crystal	space group	measured	theory	remark	calculated Eg [eV]
Zn2BiSb3	P21/c	-	DFT (r2SCAN)	-	0.47
CsTlTi4V6O24	R-3	-	hybrid DFT (HSE06)	-	3.59
orthorhombic perovskite BaTiO3	-	BaTiO3 (P4mm): band gap = 3.3 eV (n-type)	r²SCANh	-	3.55
TiNb4BeZn2	I4/mcm	-	DFT-PBEsol	-	0.00
NaNO	C2/m	-	r²SCAN+rVV10	-	2.64
AgZnGaS3	Cm	-	hybrid DFT (HSE06)	-	1.93
LaPa7O19	P-6c2	-	hybrid DFT (HSE06)	-	4.79
MgAgAs-type LuAuSn	-	-	hybrid DFT (HSE06)	without spin-orbit coupling	0.13
ZnGa2SnN4	I-42m	-	hybrid DFT (HSE06)	-	1.90
Al7Te10	R32	-	hybrid DFT (HSE06)	-	2.12
CsLiBe2I3BrCl2	P1	-	DD-RSH-CAM with spin-orbit coupling	-	6.63
Mo2CS2	R-3m	-	hybrid DFT (HSE06)	-	0.00
Ba3LaTl2Pb6	P-3m1	-	vdW-DF-cx	-	0.00
Ga3AlP4	I-42m	-	hybrid DFT (HSE06)	-	2.28
Li6Zn5Mo11N22	P3m1	-	r²SCAN+rVV10	-	0.00
LiWN2	P63/mmc	-	DFT (r2SCAN)	-	0.00
AlSb	Pm-3n	AlSb (phase not stated): band gap = 1.6 eV (indirect, conduction minimum at X)	DD-r²SCANH with spin-orbit coupling	-	1.34
MnPd7	Fm-3m	-	DFT (r2SCAN)	-	0.00
RuTe2	Pa-3	band gap = 0.39 eV (single crystal, optical absorption)	hybrid DFT (HSE06)	-	0.74
SrCd2Sb2	P-3m1	-	hybrid DFT (HSE06)	-	0.64
ordered Cd0.25Zn0.75Te	I-42m	-	an optimally tuned hybrid with spin-orbit coupling	-	2.09
MgAu2O4	I41/a	-	DFT (r2SCAN)	-	1.86
BaSrErTaO6	Cm	-	hybrid DFT (HSE06)	4f levels left out	5.29
MgTe	P63/mmc	MgTe (F-43m): band gap = 3.5 eV (quoted in the Experimental column of Table 1)	hybrid DFT (HSE06)	-	1.56
BaHg2As2	Pnma	-	DFT (r2SCAN)	-	0.00
MgAl2SiP4	Pmn21	-	DFT (r2SCAN)	-	2.03
Li2LuYFe2H12	I-42d	-	DFT-PBEsol	-	1.55
RbKSi6As6	Pmc21	-	DD-r²SCANH with spin-orbit coupling	-	2.24
CaLaO(O2)F	Cm	-	DFT (r2SCAN)	-	4.05
SnC2NH8I2Br	P1	-	hybrid DFT (HSE06)	-	1.33
CoNiGa2	Fm-3m	-	r²SCAN+rVV10	-	0.00
ordered InTe0.125S0.875	R3m	-	hybrid DFT (HSE06)	-	1.58